{"compound": "Ag2ZnFeF7 (silver zinc iron fluoride)", "space_group": "#46", "method": "PBE+U", "cell parameter a [Å]": 10.62, "unit-cell parameter b [Å]": 7.886, "c-axis length [Å]": 7.448}
{"compound": "ordered In0.75Ga0.25S", "space_group": "#97", "system": "at 0.5 GPa", "method": "PBE", "remark": "doubtful: the gap is so narrow that the bands may be inverted", "electron effective mass [m₀]": 0.40}
{"compound": "In2GaAlSb4 (indium gallium aluminum antimonide)", "space_group": "#25", "system": "-2% uniaxial strain along [010]", "method": "LDA", "energy relative to the unstrained structure [meV per atom]": 2.837, "stress along the uniaxial loading direction (positive for tension) [GPa]": -1.465}
{"compound": "AgAlTe2 (silver aluminum telluride)", "space_group": "#38", "system": "at 2 GPa", "method": "LDA", "density of states N(E) averaged over approximately EF ± 0.2 eV [states/eV per atom]": 0.235, "mean carrier speed at the Fermi energy [10⁵ m/s]": 9.249}
{"compound": "In3GaSe3S", "space_group": "#156", "method": "PBE+D3(BJ)", "calculated minimum direct band gap [eV]": 0.397}
{"compound": "CsTe2Se6", "space_group": "#166", "method": "AM05", "density of states N(E) averaged over approximately EF ± 0.4 eV [states/eV per atom]": 0.504}
{"compound": "CrTi2N3 (chromium titanium nitride)", "space_group": "#164", "method": "PBE", "mean atomic volume [A^3/atom]": 9.3}
{"compound": "Ga4PAs2Sb", "space_group": "#8", "method": "PET-OMat-S (machine-learned potential)", "frequency of the lowest Γ-point optical mode (negative values denote imaginary frequencies) [cm^-1]": 51.59}
{"compound": "B2 PtMn", "space_group": "#221", "system": "at 10 GPa", "method": "PBE", "net magnetization [μB per atom]": 2.22}
{"compound": "perovskite barium zirconium sulfide", "space_group": "#62", "system": "-3% biaxial strain in the (010) plane", "method": "GLLB-SC", "calculated energy band gap [eV]": 1.90, "measured": "unstrained BaZrS3 (perovskite, Pnma): band gap = 1.73 eV (direct, UV-Vis and photoluminescence)"}
{"compound": "CaSrSn2O6 (calcium strontium tin oxide)", "space_group": "#225", "method": "RPBE", "remark": "doubtful: it includes the strain energy of another functional's geometry", "heat of formation [eV per atom]": -1.87}
{"compound": "Pb2WO5 (lead tungsten oxide)", "space_group": "#12", "method": "r2SCAN", "frequency of the lowest Γ-point optical mode (negative values denote imaginary frequencies) [cm^-1]": 32.29, "ε∞ (isotropic average)": 4.198, "directionally averaged long-wavelength refractive index": 2.049}
{"compound": "cubic perovskite potassium cadmium fluoride", "method": "PET-OMat-S (machine-learned potential)", "arithmetic mean of the Voigt and Reuss shear moduli [GPa]": 21.01, "Young's modulus E in the Hill approximation [GPa]": 55.97, "C11 [GPa]": 105.8, "C12 [GPa]": 30.36, "C44 [GPa]": 13.89, "polycrystalline Poisson's ratio ν (Hill average)": 0.332}
{"compound": "HfTi2VO8 (hafnium titanium vanadium oxide)", "space_group": "#47", "method": "PBE", "remark": "without LO-TO splitting", "maximum zone-center phonon frequency (no LO-TO splitting) [cm^-1]": 818}
{"compound": "W2VGe2Si4", "space_group": "C2/m", "method": "PET-OMAD-S (machine-learned potential)", "bulk modulus [GPa]": 192}
{"compound": "theta-alumina", "system": "+1.6% biaxial strain in the (001) plane", "method": "rigid-ion Morse (force field)", "energy relative to the unstrained structure [meV per atom]": 5.016, "mean in-plane stress (negative in compression) [GPa]": 5.707}
{"compound": "PdSe2 (palladium diselenide)", "space_group": "#194", "method": "vdW-DF-C09", "mean atomic volume [A^3/atom]": 20.3, "measured": "PdSe2 (Pbca): volume = 21.20 Å³/atom (diffraction)"}
{"compound": "monoclinic indium monoselenide", "space_group": "#12", "method": "vdW-DF-cx", "remark": "without LO-TO splitting", "maximum zone-center phonon frequency (no LO-TO splitting) [cm^-1]": 209, "measured": "InSe (gamma (layered), R3m): highest zone-centre phonon = 227 cm⁻¹ (Raman)"}
{"compound": "CuPt-type In0.5Ga0.5As", "system": "+2% biaxial strain in the (0001) plane", "method": "PBEsol0", "calculated energy band gap [eV]": 0.97, "measured": "In0.5Ga0.5As (alloy, F-43m): band gap = 0.72 eV (polycrystal, 300 K, direct, n = 5e16 to 2.5e18 cm-3, photoconductivity)"}
{"compound": "NbWCN", "space_group": "#156", "system": "+2.4% biaxial strain in the (0001) plane, other dimensions held", "method": "PBE", "density of states N(E) averaged over approximately EF ± 0.4 eV [states/eV per atom]": 0.427, "mean in-plane stress (negative in compression) [GPa]": 16.06}
{"compound": "Au5Cu3Sn8", "space_group": "C2/m", "system": "-0.75% biaxial strain in the (001) plane", "method": "r2SCAN", "cell parameter a [Å]": 12.91, "unit-cell parameter b [Å]": 4.261, "c-axis length [Å]": 13.10, "D_calc [g/cm3]": 10.44, "mean nearest-neighbour distance [Å]": 2.689, "minimum first-shell coordination distance d_min of Cu [Å]": 2.602}
{"compound": "Ti3V2N5 (titanium vanadium nitride)", "space_group": "#71", "method": "r2SCAN", "density of states N(E) averaged over approximately EF ± 0.2 eV [states/eV per atom]": 0.633}
{"compound": "SnMoS4 (tin molybdenum sulfide)", "space_group": "#187", "system": "-2.4% biaxial strain in the (0001) plane", "method": "rev-vdW-DF2", "mean atomic volume [A^3/atom]": 19.2}
{"compound": "tetragonal silver gallium sulfide", "system": "started as Cc", "method": "PBEsol", "frequency of the lowest Γ-point optical mode (negative values denote imaginary frequencies) [cm^-1]": 33.85}